First-principles data

Task: estimate the PBEsol0 result for Pb3S2Se (P-3m1, No. 164) (-0.75% [0001] uniaxial strain).
Answer: theoretical band gap 1.19 eV

Q: What does HSE06@PBE give for Na2K2OI2 (I4/mmm, No. 139)?
A: The theoretical band gap is 2.98 eV.

Task: estimate the r2SCAN result for a two-dimensional crystal of GeSiO3.
Answer: theoretical band gap 4.83 eV

Task: estimate the PBEsol result for ZnCa4O5 (I4/mmm, No. 139) (+3% [001] uniaxial strain).
Answer: theoretical band gap 2.21 eV

Q: What does r2SCAN give for Sr2InTaO6 (Fm-3m)?
A: The theoretical band gap is 4.87 eV.
Experimentally, Sr2InTaO6 (P21/c) has a band gap of 3.84 eV (powder, diffuse reflectance).

Q: What does HSE06 give for BiRb3 (Fm-3m, No. 225) (under an applied pressure of 2 GPa)?
A: The theoretical band gap is 1.04 eV.

Q: What does LDA+U give for V6Na3N11 (P4bm, No. 100)?
A: The theoretical band gap is 1.01 eV.

Q: What does PBE give for AlB2N3 (Cmc2_1, No. 36) (under +2.4% shear between [010] and [001])?
A: The theoretical band gap is 4.13 eV.

Task: estimate the PBE0 result for ordered Hf0.25Zr0.75O2 (Pmmm, No. 47) (under an applied pressure of 3 GPa).
Answer: theoretical band gap 5.79 eV

Q: What does rSCAN give for WHfCN (P3m1, No. 156)?
A: The theoretical band gap is 0.00 eV.

Task: estimate the HSE06@PBE result for ZnGeO3 (C2/c, No. 15).
Answer: theoretical band gap 4.03 eV

Q: What does GW (G0W0 from PBE) give for CdCl2-type MgCl2 ((0001)-plane biaxial strain: +2.4%)?
A: The theoretical band gap is 7.79 eV.
In experiments on unstrained MgCl2 (R-3m), the band gap is 9.2 eV.